Calculated properties

Calculations on indium gallium arsenide (In2GaAs3) (P3m1, No. 156) with r²SCAN yield a C44 of 28.86 GPa, a Poisson's ratio (Hill) of 0.273, a Vickers hardness (empirical model) of 4.906 GPa, a v_L (polycrystal) of 4.365 km s⁻¹, a transverse wave speed c_T in a polycrystalline solid of 2.441 km s⁻¹ and a Θ_D (elastic) of 271.0 K. Calculations on the Y-Al compound YAl2 (Fd-3m, No. 227) (at 1 gigapascals) with WC yield a DOS near E_F (about ±0.2 eV) of 0.618 states/eV per atom. Calculations on Hf2S2SeTe (P3m1, No. 156) with PBE+D3(BJ) yield a density of 7.271 g/cm3, an average nearest-neighbor distance of 2.631 Å, a unit-cell edge length a of 3.604 Å, a lattice parameter c of 12.74 Å and an average nearest-neighbor distance at the 6-coordinate Hf site of 2.676 Å. Calculations on Ge2SiN4 (P2_1/m, No. 11) (-2.4% equibiaxial strain in (010)) with GGA-PBE yield a largest Ge–ligand distance in the first coordination shell of 1.852 Å and an ε_⊥ (normal to the (010) plane) of 1.237 %. Calculations on Cd2PI (R3m, No. 160) with PBE+D2 (remark: doubtful: it includes the strain energy of another functional's geometry) yield an E_f of -0.21 eV atom⁻¹. With HSE06@PBE, we obtain for lithium bismuth niobium oxide (Li2BiNbO6) (R-3, No. 148) a calculated minimum direct band gap of 3.477 eV. Calculations on Cs2SiF6 (Fm-3m, No. 225) with r²SCAN yield an atomic volume of 19.5 A^3/atom. Experimentally, it has a volume of 19.52 Å³/atom (diffraction). Calculations on marcasite-type OsSb2 (uniaxial strain ∥ [100]: -2%) with r²SCAN yield an atomic volume of 21.5 A^3/atom. Measurements on unstrained OsSb2 (Pnnm) find a volume of 21.26 Å³/atom (diffraction). Calculations on wurtzite AlAs (P6_3mc, No. 186) with GGA-PBEsol yield a static dielectric constant κ of 11.5. In experiments on AlAs (F-43m), the static permittivity is 10.06 (300 K). Calculations on the Ru-Pd-Zn-Pb compound RuPdZnPb (P4mm, No. 99) (+1.6% equibiaxial strain in (001)) with DFT-LDA yield a DOS near E_F (about ±0.2 eV) of 0.439 states/eV per atom, an average Fermi velocity of 4.793 10⁵ m/s, an energy difference ΔE with respect to the unstrained lattice of 5.437 meV per atom and a ⟨σ_∥⟩ (tension positive) of 3.503 GPa. With HSE06@PBE, we obtain for layered LiNbO2 (-0.5% equibiaxial strain in (11-20)) a calculated minimum direct band gap of 2.378 eV. Calculations on indium gallium aluminum oxide (In2GaAlO6) (R3, No. 146) with r²SCAN yield an electron band mass of 0.24 m0. Calculations on rock-salt RbBr (Fm-3m) with AM05 yield an atomic volume of 42.4 A^3/atom. Measurements on RbBr (Fm-3m) find a volume of 40.65 Å³/atom (diffraction). Calculations on yttrium gallium nitride (YGaN2) (P4/mmm, No. 123) with MACE-MPA-0 (machine-learned potential) yield an atomic volume of 12.8 A^3/atom. With mBJ, we obtain for Mg2SnGeN4 (Pc, No. 7) (+0.75% equibiaxial strain in (100)) an electron band mass of 0.29 m0. With GGA-PBEsol, we obtain for GaSc5N6 (P-6m2) an electron band mass of 0.51 m0.